SnSbSeSF in C2/m
functional: HSE06+D3
remark: without LO-TO splitting
highest zone-center phonon frequency: 368 cm⁻¹

ScGaTi₂NbSbO₁₂ in No. 8
functional: r²SCAN
remark: without LO-TO splitting
highest zone-center phonon frequency: 836 cm⁻¹

SiO₂ in No. 190
functional: r²SCAN
remark: without LO-TO splitting
highest zone-center phonon frequency: 1274 cm⁻¹
expt.: SiO2 (rutile (stishovite), P42/mnm): highest zone-centre phonon = 967 cm⁻¹ (Raman scattering)

Ga₅Al₅Sb₈As₂ in No. 3
functional: r2SCANh
remark: without LO-TO splitting
highest zone-center phonon frequency: 342 cm⁻¹